Calculations on Nb₆RuIn (Pm3̄) with PBEsol yield a DOS near E_F (about ±0.4 eV) of 0.786 states/eV per atom.
With PBEsol, we obtain for a (101̄0) slab of LaAg₃Zn₂ (P6₃/mmc) (film thickness 11.8 Å) an E_surf of 1.1 J/m2.
Calculations on PdZnIn₄ (P4/mmm) with PBEsol yield a DOS near E_F (about ±0.4 eV) of 0.332 states/eV per atom.
With r²SCAN, we obtain for LuCo₃B₂ (P6/mmm) a length of lattice vector a of 4.934 Å and a unit-cell edge length c of 2.956 Å. When it is measured, a = 4.959, c = 3.035 Å (diffraction).
With r2SCAN+rVV10, we obtain for SrRhPdP₂ (I4̄m2) an atomic volume of 17 A^3/atom.
With r²SCAN, we obtain for the Ga_Cd defect (site 2 of 2) in Cd₃ZnS₄ (P4̄m2) (site fraction 1/12) a length of lattice vector a of 4.048 Å, a unit-cell edge length c of 11.58 Å, an average distance from the impurity site to the 4 nearest atoms of 2.361 Å and a relative variation of the volume per atom of -0.367 %.
Calculations on a neutral N vacancy in C3N (Cmmm) (32-atom cell) with HLE16 yield a total spin moment per cell of 2.999 Bohr magnetons.
With PET-OMAD-S (machine-learned potential), we obtain for ZrAgAl (I4mm) (remark: without LO-TO splitting) a maximum zone-center phonon frequency (no LO-TO splitting) of 278 cm⁻¹.